Computed values

According to rev-vdW-DF2, Mo1 Se4 Ta1 in P-3m1 (remark: doubtful: it includes the strain energy of another functional's geometry) has an enthalpy of formation of -0.71 eV/atom.
At the PBE level, CuAu-type InGaP2 shows a cell volume per atom of 23.5 Å³ per atom.
According to HSE06@PBE, matlockite-type BaFI (-0.8% uniaxial strain along [100]) has a computed E_g^dir of 4.775 eV.
At the PBEsol level, scheelite-type ThGeO4 shows an ε_s of 19.9.
According to PBE, PbZn3S4 in R3m has a ρ of 4.738 g/cm³, an average nearest-neighbor distance ⟨d_NN⟩ of 2.419 Å, a lattice constant a of 3.915 Å, a c-axis length of 42.11 Å and an average distance from the Zn site to its 4 nearest neighbors of 2.379 Å.
According to WC, Mg1 S2 Se1 Zn2 in P3m1 has a hole eff. mass (directional harmonic avg.) of 0.337 m₀.
According to LDA, a freestanding sheet of La1 Nd1 Se6 (remark: doubtful) has a N(E) within ~0.2 eV of E_F of 0.264 states/eV per atom and a spin polarisation near the Fermi level of 9.09 %.
At the PBE level, TaNb2CN2 in Imm2 (-2% biaxial strain in the (010) plane) shows a N(E) within ~0.2 eV of E_F of 0.364 states/eV per atom, a strain-induced change in total energy of 17.90 meV per atom and a mean in-plane stress σ_∥ (positive = tensile) of -13.59 GPa.
At the optB86b-vdW level, Hf4 S2 Se8 Ti1 in P3m1 shows a N(E) within ~0.4 eV of E_F of 0.148 states/eV per atom.
At the HSE06 level, Cd1 S2 Zn1 in P3m1 (+1.2% biaxial strain in the (0001) plane) shows a computed E_g^dir of 2.442 eV.
At the PBE level, Al1 C4 Cr1 Ti6 in P-6m2 (+1% biaxial strain in the (0001) plane, other dimensions held) shows a N(E) within ~0.4 eV of E_F of 0.449 states/eV per atom, a spin polarisation near the Fermi level of 5.35 %, a largest local spin magnetic moment μ_spin of 2.635 μ_B, a strain-induced change in total energy of 2.992 meV per atom and a mean in-plane stress σ_∥ (positive = tensile) of 3.990 GPa.
According to MACE-MPA-0 (machine-learned potential), Ba2 O6 Pb1 Ti1 in P4mm has a cell volume per atom of 15.0 Å³ per atom.
According to PBE, CuNiF4 in Cmmm (+1.5% uniaxial strain along [100]) (remark: doubtful) has a N(E) within ~0.2 eV of E_F of 0.617 states/eV per atom, a spin polarisation near the Fermi level of 93.97 %, a largest local spin magnetic moment μ_spin of 1.563 μ_B, a strain-induced change in total energy of 1.788 meV per atom and a uniaxial stress (tension positive) of 2.327 GPa.
At the LDA level, a freestanding sheet of Sb2 Sn1 Te4 shows a CBM depth below vacuum of 4.44 eV.
According to MACE-MPA-0 (machine-learned potential), hexagonal MoP (-2% uniaxial strain along [11-20]) (remark: without LO-TO splitting) has a maximum zone-center phonon frequency (no LO-TO splitting) of 230 cm-1. Measurements on unstrained MoP (P-6m2) find a highest zone-centre phonon of 409 cm⁻¹ (single crystal, Raman at room temperature).
According to WC, Cu1 Na1 O2 in Cmcm has a computed E_g^dir of 0.811 eV.
According to PET-OMat-S (machine-learned potential), K2TaNbO6 in P4/mmm (+1% biaxial strain in the (001) plane) has a cell volume per atom of 13.4 Å³ per atom.
At the PET-OMat-S (machine-learned potential) level, Au2 Ge2 Li1 Na1 in Imm2 (+1.6% biaxial strain in the (100) plane) shows a cell volume per atom of 19.9 Å³ per atom.
According to PBE, Co1 Cu8 Ni3 in Pm-3m (-1.2% biaxial strain in the (110) plane) has a ρ of 7.443 g/cm³, an average nearest-neighbor distance ⟨d_NN⟩ of 2.370 Å, a shortest Co–neighbor distance in the first coordination shell of 2.381 Å, a maximum first-shell Co–neighbour separation r_max of 2.396 Å and a strain perpendicular to the (110) plane of 1.876 %.
According to r2SCAN, Mn1 O4 Ti1 in Pmn2_1 (remark: not the ground state) has a largest local spin magnetic moment μ_spin of 2.531 μ_B.
According to PBE, Na2CuInP2 in P-4m2 (remark: doubtful) has a single-crystal elastic constant C44 of 18.54 GPa, a Poisson's ratio ν_H in the Hill approximation of 0.324, a v_L (polycrystal) of 4.109 km s⁻¹, a polycrystalline transverse sound velocity of 2.095 km s⁻¹ and an elastic-constant Debye temperature T_D of 256.3 K.
At the rVV10 level, Bi3 Ge1 S7 Sb1 in P3m1 shows a lattice constant a of 4.032 Å, a c-axis length of 21.73 Å, a ρ of 5.675 g/cm³ and an average nearest-neighbor distance ⟨d_NN⟩ of 2.777 Å.
According to PBE+U, Cd2 Cr4 F2 O9 in C2/m has a largest local spin magnetic moment μ_spin of 2.840 μ_B.
According to r2SCAN, C1 Hf1 N3 Zr3 in R3m (+1% uniaxial strain along [1-100]) has a cell volume per atom of 12.3 Å³ per atom.